{"formula": "Zn4CdMgO6", "sg": "P2/m, #10", "xc": "GGA-PBEsol", "remark": "doubtful", "average electronic part of the relative permittivity": 5.254, "directionally averaged long-wavelength refractive index": 2.292}
{"formula": "FeCo3", "sg": "C2/m, #12", "case": "biaxially strained by -2.4% in the (001) plane", "xc": "GGA-PBEsol", "cell volume per atom [A^3/atom]": 10}
{"formula": "SrCaSn2O6", "sg": "Fm-3m", "xc": "rigid-ion Morse (force field)", "cell volume per atom [A^3/atom]": 13}
{"formula": "Si2TeO3", "sg": "C2, #5", "xc": "GGA-PBE", "me* [mₑ]": 0.50}
{"formula": "NbRu2HfO8", "sg": "P2/m, #10", "xc": "SevenNet-l3i5 (machine-learned potential)", "bulk modulus B [GPa]": 234}
{"formula": "SnSi5", "sg": "Imm2, #44", "xc": "GGA-PBE", "theoretical band-gap energy [eV]": 0.4}
{"formula": "BaPd2SbBi", "sg": "Pmm2, #25", "case": "biaxially strained by +1.2% in the (001) plane", "xc": "GGA-PBE", "cell volume per atom [A^3/atom]": 26}
{"formula": "Ta2RuTiPb4O12", "sg": "I4/mmm, #139", "xc": "r²SCAN", "ΔEf [eV per atom]": -2.2}
{"formula": "1T-HfSe2", "sg": "P-3m1, #164", "case": "sheared by +2.4% between the [11-20] and [0001] axes", "xc": "PBE+D3(BJ)", "min. optical phonon freq. at Γ (imag. as negative) [1/cm]": 97.80}
{"formula": "LaCuAl3", "sg": "I4mm", "case": "on the lattice of LaAuAl3", "xc": "LDA", "theoretical band-gap energy [eV]": 0.0}
{"formula": "Ti2ZrN3", "sg": "P-3m1, #164", "xc": "SCAN", "ΔEf [eV per atom]": -1.9}
{"formula": "CuLaOSe", "sg": "P4/nmm, #129", "xc": "GGA-PBEsol", "lattice constant a [angstrom]": 4.017, "length of lattice vector c [angstrom]": 8.642, "calculated density [g/cm^3]": 7.085, "mean NN distance [angstrom]": 2.420, "minimum first-shell coordination distance d_min of Se [angstrom]": 2.484, "longest Se–X distance (X = first-shell neighbor) [angstrom]": 2.484, "experimental value": "a = 4.067, c = 8.797 Å (powder, X-ray diffraction)"}
{"formula": "NbTaB2", "sg": "R-3m, #166", "xc": "MACE-MPA-0 (machine-learned potential)", "remark": "without LO-TO splitting", "highest Γ-point phonon frequency [1/cm]": 677}
{"formula": "NaSb", "sg": "P21/c", "xc": "optB88-vdW", "theoretical band-gap energy [eV]": 0.3, "experimental value": "band gap 0.82 eV"}
{"formula": "orthorhombic GeS", "sg": "Pnma", "case": "+2% uniaxial strain along [001]", "xc": "GLLB-SC", "remark": "doubtful", "mh* (harmonic average over directions) [mₑ]": 0.551, "experimental value": "unstrained GeS (orthorhombic layered, Pnma): hole mass 1.59 m_e (along b, 77 K, ARPES)"}
{"formula": "La2ScAlO6", "sg": "P4/mmm", "xc": "PET-OMat-S (machine-learned potential)", "remark": "without LO-TO splitting", "highest Γ-point phonon frequency [1/cm]": 725}
{"formula": "TiZrBa2O6", "sg": "P4/mmm, #123", "xc": "PET-MAD-S 1.6+D3(BJ) (machine-learned potential)", "cell volume per atom [A^3/atom]": 14}
{"formula": "pyrochlore Zr2La2O7", "case": "+4.5% [001] uniaxial strain", "xc": "r²SCAN", "cell volume per atom [A^3/atom]": 15, "experimental value": "unstrained Zr2La2O7 (Fd-3m): volume 14.26 Å³/atom (diffraction)"}
{"formula": "V2Y2O3S3", "sg": "P-4m2, #115", "xc": "CHGNet 0.3.0 (machine-learned potential)", "min. optical phonon freq. at Γ (imag. as negative) [1/cm]": -177.6}
{"formula": "L12 Ga3Lu", "xc": "rev-vdW-DF2", "bulk modulus B [GPa]": 69}
{"formula": "Nb2C", "sg": "Pnma, #62", "case": "+0.8% [010] uniaxial strain", "xc": "GGA-PBE", "DOS within ~0.4 eV of EF [states/eV per atom]": 0.459}
{"formula": "Al16Hf3Sr3", "sg": "C2/m, #12", "case": "biaxially strained by -3% in the (001) plane", "xc": "AM05", "DOS within ~0.4 eV of EF [states/eV per atom]": 0.369}
{"formula": "CoPdOTe", "sg": "R3m, #160", "case": "constrained to the PdCoOSe lattice", "xc": "GGA-PBEsol", "mean NN distance [angstrom]": 2.023, "mean bond length between the Te site and its 4 nearest neighbours [angstrom]": 2.439}
{"formula": "Cs2SiF6", "sg": "Fm-3m, #225", "xc": "PET-MAD-S 1.6+D3(BJ) (machine-learned potential)", "cell volume per atom [A^3/atom]": 19, "experimental value": "volume 19.52 Å³/atom (diffraction)"}